{"formula": "V2MoCr", "sg": "F-43m, No. 216", "case": "under biaxial strain of -1.5% in the (001) plane", "xc": "GGA-PBEsol", "volume [Å³/atom]": 12.8}
{"formula": "K2Cd2OSe2", "sg": "C2/m, No. 12", "case": "under biaxial strain of +3% in the (010) plane", "xc": "vdW-DF-cx", "volume [Å³/atom]": 26.1}
{"formula": "Rh2ZnIn", "sg": "P4/mmm, No. 123", "xc": "DFT-LDA", "volume [Å³/atom]": 14.3}
{"formula": "NaCdPO4", "sg": "I-4, No. 82", "case": "under biaxial strain of -1.5% in the (100) plane", "xc": "GGA-PBEsol", "volume [Å³/atom]": 15.2, "experimental value": "unstrained NaCdPO4 (Pna21): volume 12.71 Å³/atom (diffraction)"}
{"formula": "LaGe2NbO8", "sg": "I-4, No. 82", "xc": "r²SCAN", "volume [Å³/atom]": 11.4}
{"formula": "Lu3HfPd4", "sg": "Cm", "xc": "MACE-MPA-0 (machine-learned potential)", "volume [Å³/atom]": 20.7}
{"formula": "Lu2In3Ga3N8", "sg": "P3m1", "xc": "Hartree-Fock", "volume [Å³/atom]": 14.5}
{"formula": "Ta2WTi", "sg": "Fm-3m, No. 225", "xc": "HSE", "volume [Å³/atom]": 17.0}
{"formula": "Ga5PAsSb3", "sg": "R3m", "case": "+1.5% uniaxial strain along [11-20]", "xc": "r2SCAN+D4", "volume [Å³/atom]": 25.7}
{"formula": "AuNi2Zn", "sg": "I-4m2", "xc": "GGA-PBEsol", "volume [Å³/atom]": 12.6}
{"formula": "In2STe2", "sg": "Cc", "xc": "PET-OMat-S (machine-learned potential)", "volume [Å³/atom]": 35.5}
{"formula": "SrCd3C4N8", "sg": "R-3m", "xc": "PET-OMAD-S (machine-learned potential)", "volume [Å³/atom]": 13.8}
{"formula": "CrAl2", "sg": "P6/mmm, No. 191", "xc": "OFR2", "volume [Å³/atom]": 13.4}
{"formula": "Ge3S2Te", "sg": "P-3m1", "xc": "PET-MAD-S 1.6 (machine-learned potential)", "volume [Å³/atom]": 22.1}
{"formula": "C15 ZrCo2", "sg": "Fd-3m", "xc": "TM", "volume [Å³/atom]": 13.3, "experimental value": "volume 13.89 Å³/atom (diffraction)"}
{"formula": "Sc3Al", "sg": "I4/mmm, No. 139", "xc": "AM05", "volume [Å³/atom]": 21.1}
{"formula": "MgCdSSe", "sg": "P63mc", "xc": "AM05", "volume [Å³/atom]": 25.6}
{"formula": "Be3ZnSe4", "sg": "P-43m, No. 215", "case": "under 2.5 GPa", "xc": "GFN1-xTB (tight binding)", "volume [Å³/atom]": 18.1}
{"formula": "Sc5AlSb6", "sg": "R3, No. 146", "xc": "MACE-MPA-0 (machine-learned potential)", "volume [Å³/atom]": 31.6}
{"formula": "Ti2MoRu9", "sg": "P-3m1, No. 164", "xc": "GGA-PBEsol", "volume [Å³/atom]": 13.8}
{"formula": "TiRhAg2", "sg": "I4/mmm, No. 139", "case": "under 3 GPa", "xc": "OFR2", "volume [Å³/atom]": 15.1}
{"formula": "Ti3Si2", "sg": "P4/mbm, No. 127", "xc": "r²SCAN", "volume [Å³/atom]": 15.1}
{"formula": "K2Na2SnO4", "sg": "C2/m", "xc": "HSE", "volume [Å³/atom]": 16.0}
{"formula": "CsKAuBi", "sg": "Ama2, No. 40", "xc": "HSE", "volume [Å³/atom]": 41.2}
{"formula": "SnSiGe2", "sg": "R3m, No. 160", "case": "under biaxial strain of -3% in the (0001) plane", "xc": "AM05", "volume [Å³/atom]": 24.2}
{"formula": "LaAuGe2", "sg": "R-3m, No. 166", "xc": "SG4", "volume [Å³/atom]": 21.1}
{"formula": "Ga2PN", "sg": "P3m1, No. 156", "xc": "PET-OMAD-S (machine-learned potential)", "volume [Å³/atom]": 15.5}
{"formula": "MgCdAl4O8", "sg": "F-43m, No. 216", "xc": "PET-MAD-S 1.6 (machine-learned potential)", "volume [Å³/atom]": 10.0}
{"formula": "Ca2SSe", "sg": "R-3m, No. 166", "case": "+0.75% strain applied along the [0001] axis", "xc": "MS-PBEl", "volume [Å³/atom]": 25.6}
{"formula": "Ta2Ga", "sg": "P63/mmc, No. 194", "xc": "PET-OMat-S (machine-learned potential)", "volume [Å³/atom]": 17.1}
{"formula": "TiVCo2Bi2", "sg": "P-4m2, No. 115", "xc": "BLYP", "volume [Å³/atom]": 19.1}
{"formula": "PbHfO3", "sg": "R-3", "xc": "PET-OMat-S (machine-learned potential)", "volume [Å³/atom]": 18.0, "experimental value": "PbHfO3 (Pbam): volume 13.97 Å³/atom (diffraction)"}